compound; space group; system; theory; remark; computed band gap [eV]; lab value
CdTiN2; R-3m, #166; lattice fixed to that of CdHfN2; r²SCAN+SOC; -; 1.03; -
Rb3SO4F; P-43m, #215; -; r2SCAN meta-GGA; -; 5.35; -
MgCa2F6; P-31m, #162; [0001] axis strained uniaxially by +3%; r2SCAN meta-GGA; -; 7.75; -
ordered Sc0.5In0.25Ga0.25N; Cmmm, #65; -; DD-r²SCANH; -; 1.41; -
AuGa2; C2/c, #15; lattice fixed to that of AuSn2; HSE06 hybrid DFT; -; 0.00; unstrained AuGa2 (CaF2 type, Fm-3m): band gap = 0 eV (a metal, no gap)
LiIrSe2; P-3m1; -; TPSSh; -; 1.46; -
TaCoSi; Cmcm, #63; -; HSE06 hybrid DFT; -; 0.00; -
NaBeSb; P63/mmc, #194; -; HSE12s; -; 1.45; -
RbAu2PSe4; I222, #23; -; rev-vdW-DF2; -; 0.67; -
IBr3; P-1, #2; at 1 gigapascals; SCAN+rVV10; -; 1.07; -
Mg2GaSi; Amm2; -; HSE06 hybrid DFT; -; 0.00; -
ordered AlP0.75Sb0.25; Amm2, #38; [100] axis strained uniaxially by -2.4%; HSE06 hybrid DFT; -; 0.67; -
YZrZn2; P4/mmm, #123; -; BLYP; -; 0.00; -
Mo2C; Pnnm, #58; -; LDA+SOC; -; 0.00; Mo2C (hexagonal, L'3 type, P63/mmc): band gap = 0 eV (a metal, no gap)
chalcopyrite CuGaSe2; -; at 2 gigapascals; r2SCAN meta-GGA; -; 0.69; CuGaSe2 (I-42d) at ambient pressure: band gap = 1.7 eV (experimental value quoted from Samanta)
Sc2S3; C2/m; -0.75% uniaxial strain along [010]; DD-r²SCANH; -; 2.27; unstrained Sc2S3 (Fddd): band gap = 2.8 eV
LiSbS; P21/m; -; HSE06 hybrid DFT; -; 0.00; -
YNiB2; Amm2, #38; [100] axis strained uniaxially by +0.75%; DFT-LDA; -; 0.00; -
BeCu2Cl4; I-42m, #121; -; SCAN; -; 2.51; -
K2AgOI; P4/mmm; -; HSE12s; -; 2.51; -
NbFePtPd; I-4m2, #119; -; PBEsol+SOC; -; 0.00; -
BaCaIr2Ge6; Amm2; at 12 GPa; HSEsol+SOC; -; 0.00; -
rock-salt CaTe; Fm-3m, #225; (001) biaxial strain, ε = -2.4%; DFT-LDA; -; 1.30; unstrained CaTe (Fm-3m): optical gap = 4.1 eV
Li2InAlSe2S2; C2; -; DD-PBE0; -; 3.98; -
In2Al5As4Bi3; R3m, #160; [1-100] axis strained uniaxially by +1.6%; r2SCAN meta-GGA; -; 0.00; -
MoRh2Cu; Pmmm, #47; -; HISS; -; 0.00; -
NaAgSe; P63/mmc, #194; -; DFT-LDA; -; 0.00; -
Mn2SnS4; Cmmm; +1.5% shear strain between [010] and [100]; r2SCAN meta-GGA; -; 0.57; -
zinc-blende BeS; -; (111) biaxial strain, ε = +2%; WC; -; 2.86; unstrained BeS (F-43m): band gap = 5.5 eV
ordered Sc0.5In0.25Al0.25N; Cmmm, #65; -3% biaxial strain parallel to (100), zero out-of-plane strain; DFT-LDA; -; 0.66; -
Cs3Tl2InO6; C2/m, #12; -; HSE06 hybrid DFT; -; 2.38; -
ordered MgVI0.5Br3.5; Cm, #8; -; BEEF-vdW; not the ground state; 1.33; -